Calculated properties

| Compound | Symmetry | System | Functional | Remark | Result | experimental value |
|---|---|---|---|---|---|---|
| scheelite-type HfSiO4 | I41/a | - | MACE-MPA-0+D3(BJ) (machine-learned potential) | - | average volume per atom 10 A^3/atom | HfSiO4 (I41/amd): volume = 10.73 Å³/atom (diffraction) |
| Pt₆Si₂Ge | P6̄ | - | PET-OMAD-S (machine-learned potential) | - | G_VRH 46.30 GPa; isotropic Young's modulus in the Voigt–Reuss–Hill (VRH) scheme 129.7 GPa; highest zone-center phonon frequency of the computed cell 365.6 cm-1; ν_H 0.400; polycrystalline P-wave velocity 4.119 km s⁻¹; polycrystalline shear wave velocity 1.679 km s⁻¹ | - |
| (110)-oriented L10 CoPt surface | - | film thickness 7.6 Å | PBE | - | magnetization M 1.2 Bohr magnetons per atom | - |
| HfZrSi₂O₈ | I4̄ | In dopant on a Si site (In_Si) (site 1 of 2), on 1 of 4 sublattice sites | PBE | - | maximum spin magnetic moment on a single atom 0.089 μ_B | - |
| Ir₂RhAl₃ | P3̄m1 | - | LAK | doubtful | electronic density of states near the Fermi level (within about 0.4 eV) 0.263 states/eV per atom | - |
| Li2ZrSiO5 | P4/nmm | - | MACE-MPA-0 (machine-learned potential) | - | G_VRH 61.85 GPa; isotropic Young's modulus in the Voigt–Reuss–Hill (VRH) scheme 158.7 GPa; stiffness matrix element C11 230.8 GPa; stiffness matrix element C12 39.44 GPa; stiffness matrix element C13 93.89 GPa; stiffness matrix element C33 179.6 GPa | - |
| Ge3C | P3m1 | neutral H interstitial, 36-atom cell, Ge-rich | SCAN | doubtful: it includes the strain energy of another functional's geometry | formation enthalpy 0.1 eV | - |
| (010)-oriented BaPCl surface | Cc | film thickness 4.7 Å | LAK | - | computed lowest direct band-gap energy E_dir 1.746 eV | - |
| titanium monosilicide (TiSi) | Cmmm | (010) surface plane, film thickness 8.2 Å | PBEsol | - | average nearest-neighbour interatomic distance 2.624 Å; film thickness (nucleus to nucleus) 6.150 Å; separation of the closest pair of atoms 2.623 Å | - |
| HfZrSe₄ | P3̄m1 | neutral vacancy on the Se sublattice (V_Se) (next to 3 Hf), calculated in a cell of 24 atoms | PBE+D3(BJ) | - | mean outward relaxation of the nearest neighbours around the defect 0.056 Å; maximum host-atom displacement Δr_max 0.057 Å | - |
| (010)-oriented SnGeN₂ surface | Ima2 | film thickness 3.9 Å | PBEsol | doubtful: it includes the strain energy of another functional's geometry | surface energy γ 1.2 J/m2 | - |
| TaWS4 | Pmma | sheet, 2 layers | PBE+D3(BJ) | - | average nearest-neighbour interatomic distance 2.424 Å; thickness d from the bottommost to the topmost atom 9.162 Å; mean layer spacing 6.013 Å | - |
| GaAlP₂ | P3m1 | neutral Al antisite on the P site (Al_P) (site 4 of 6), 36-atom cell, chemical potentials of the pure elements | PET-OMat-S (machine-learned potential) | - | formation enthalpy 3.7 eV | - |
| hafnium germanate (HfGeO₄) | Cmmm | (100) surface plane, film thickness 13.1 Å | HSE06@PBE | - | computed lowest direct band-gap energy E_dir 2.675 eV | - |
| In₄GaSbAs₄ | Imm2 | - | MACE-MPA-0+D3(BJ) (machine-learned potential) | - | formation energy per atom -0.2 eV per atom | - |
| (0001)-oriented α-quartz germanium dioxide surface | P3₂21 | film thickness 11.4 Å | RPBE | - | computed VBM–CBM gap 3.8 eV | bulk GeO2 (hexagonal, quartz type, P3121): band gap = 6.6 eV |
| (110)-oriented fct iron platinum surface | - | film thickness 11.4 Å | PBE | doubtful | DOS spin polarization near E_F -39.98 % | - |
| WC-type niobium nitride | - | Ta dopant on a Nb site (Ta_Nb), 5.56% Ta-doped | PBE | - | electronic density of states near the Fermi level (within about 0.4 eV) 0.123 states/eV per atom | - |
| (112̄0)-oriented ferroelectric lithium tantalate surface | R3c | film thickness 10.3 Å | PBE | doubtful: it includes the strain energy of another functional's geometry | surface energy γ 1.2 J/m2 | - |
| Cd2SeTe | P3m1 | S substituting for Se (site 3 of 3), 1 in 9 | r²SCAN | - | a 4.480 Å; unit-cell parameter c 21.94 Å; average distance from the impurity site to the 4 nearest atoms 2.604 Å; volume change per atom -0.686 % | - |
| NaLiCr₂F₈ | Immm | Co dopant on a Cr site (Co_Cr), on 1 of 6 sublattice sites | r²SCAN | doubtful: the moment doesn't fit the electron count, so bands are partly filled on this k-mesh | total magnetic moment per cell 18.38 μ_B; maximum spin magnetic moment on a single atom 2.918 μ_B | - |
| (110)-oriented CoNiGeSi surface | Pmm2 | film thickness 4.4 Å | r²SCAN | doubtful: the cells may differ in a second way, such as a distortion that only some of them made, so their differences needn't come from the stated change | work function Φ 4.9 eV | - |
| PtNiGe₂ | P2₁/m | - | MACE-MPA-0 (machine-learned potential) | - | average volume per atom 15 A^3/atom | - |
| HfSn₂S₅Se | Cm | two-dimensional (2D) nanosheet, 2-layer | HSE06@PBE | doubtful | ionisation energy 6.9 eV | - |